Compound  Symmetry  Case  Theory  Remark  Calculated minimum direct band gap [eV]  experiment
tetragonal SiO2  No. 82  -  HSE06@PBE  -  7.436  SiO2 (P42/mnm): optical gap = 8.75 eV (single crystal, 290 K, optical absorption threshold)
trigonal SnO2  No. 164  -  GW (G0W0@PBE)  -  3.203  SnO2 (rutile, P42/mnm): band gap = 3.59 eV
zinc-blende AlP  F-43m  +1.6% biaxial strain in the (110) plane, other dimensions held  GW (G0W0@LDA)  -  3.438  unstrained AlP (zincblende, F-43m): smallest direct gap = 3.62 eV (300 K, excitonic gap, photoluminescence)
hexagonal WMoS2Se2  No. 187  -1% (0001) biaxial strain  LDA  -  1.306  WMoS2Se2 (alloy, P63/mmc): optical gap = 1.74 eV (nanostructure, UV-Vis absorbance)
B20 RuSi  -  pressurized to 6 GPa  GW (G0W0@PBE)  doubtful: the step to a band edge, which was taken from another method's bands, may not hold here  0.429  RuSi (P213) at ambient pressure: band gap = 0.31 eV (activated resistivity)
Ca3PF3  Pm-3m  -  HSE06@PBE  -  3.431  -
Mg3SnSi2N6  P31m  +2% biaxial strain in the (11-20) plane  HSE06@PBE  -  1.450  -
hexagonal WMoTe4  No. 187  +1.6% (0001) biaxial strain  HSE06@PBE  -  1.305  -
trigonal In3P2As  No. 156  -0.75% (0001) biaxial strain  GW (G0W0@PBE)  -  0.856  -
delafossite ScCuO2  No. 166  pressurized to 1.5 GPa  LDA  -  2.163  ScCuO2 (3-layer polytype, R-3m) at ambient pressure: optical gap = 3.88 eV (powder, UV-vis absorption spectra)
Na2GeO2  P212121  -  GGA-PBEsol  -  2.708  -
Mo2Te3S  -  sheet  rSCAN  -  1.289  -